DFT results

r²SCAN+rVV10 run on monoclinic Na1 Nb2 S4 (space group P2/m, monoclinic) finished: magnetic moment per atom = 0.00 μ_B/atom
HSE06 run on hexagonal Cu3 K1 S2 (space group P-6m2, hexagonal) finished: V/N = 20.0 Å³ per atom; vs measured: Cu3 K1 S2 (C2/m): volume 18.23 Å³/atom (diffraction)